Simulation summary

Fr2CdSnTe4 [I-42m]
functional: r2SCAN+rVV10
cell volume per atom: 40.4 A^3/atom

CuCdF4 [I4/mcm]
functional: PBE
cell volume per atom: 12.9 A^3/atom
observed: volume = 12.21 Å³/atom (293 K, diffraction)

ThPt2 [I4/mmm, tetragonal], no spin
functional: r2SCAN
cell volume per atom: 21.1 A^3/atom

RuTeSe [Pca21, orthorhombic]
functional: r2SCAN
cell volume per atom: 20.0 A^3/atom

LiClO4·H2O [C2/c, monoclinic]
functional: r2SCAN
cell volume per atom: 10.1 A^3/atom

Li2AgNbO4 [Cmcm, orthorhombic]
functional: r2SCAN
cell volume per atom: 13.2 A^3/atom

fergusonite LuNbO4 [C2/c, monoclinic]
functional: PBE
cell volume per atom: 12.2 A^3/atom

SrCdGa [P-6m2, hexagonal]
functional: r2SCAN
cell volume per atom: 26.9 A^3/atom

KTiCuAs2 [I-4m2, tetragonal]
functional: r2SCANh
cell volume per atom: 22.9 A^3/atom

ZrReOs [Cmcm, orthorhombic]
functional: r2SCAN
cell volume per atom: 17.0 A^3/atom

LiVRh2 [Fm-3m, cubic]
functional: r2SCAN
cell volume per atom: 12.6 A^3/atom

GdRuOs [Imma, orthorhombic]
functional: r2SCAN
cell volume per atom: 18.1 A^3/atom

L21 Fe2CoGa
functional: r2SCAN
cell volume per atom: 12.1 A^3/atom
observed: volume = 11.99 Å³/atom (diffraction)

Ca2TiTaO6 [P21/m, monoclinic]
functional: r2SCAN+U
cell volume per atom: 11.9 A^3/atom

Ta5B6 [Cmmm, orthorhombic]
functional: r2SCAN
cell volume per atom: 10.6 A^3/atom
observed: volume = 10.61 Å³/atom (diffraction)

Hf2MnSi2 [P4/mbm, tetragonal]
functional: r2SCAN
cell volume per atom: 16.3 A^3/atom

NiAs-type ScTe [P63/mmc, hexagonal]
functional: r2SCAN
cell volume per atom: 25.7 A^3/atom

K2Fe2MoO5 [C2]
functional: r2SCAN+U
cell volume per atom: 12.5 A^3/atom

ZrTaRu2Sb2 [I-42d, tetragonal]
functional: PBE
cell volume per atom: 20.5 A^3/atom

ordered RbMg0.5Hg0.5F3 [R-3m, rhombohedral]
functional: r2SCAN
cell volume per atom: 16.8 A^3/atom

TlOF [Fddd, orthorhombic]
functional: PBE
cell volume per atom: 14.4 A^3/atom

Fe3V3Mo2O18 [P21/m, monoclinic]
functional: r2SCAN+U
cell volume per atom: 19.1 A^3/atom

RbBiCo2O6 [Cmcm, orthorhombic], no spin
functional: r2SCAN+rVV10
cell volume per atom: 15.4 A^3/atom

Zn4AlP [F-43m]
functional: HSE06
cell volume per atom: 55.6 A^3/atom